Simulation summary

MgO2 (Pa-3) was studied in DD-PBE0, where its theoretical E_g equals 8.4 eV. When MgO2 (Pa-3) is measured, the optical gap is 4.41 eV (nanostructure, UV-Vis absorption).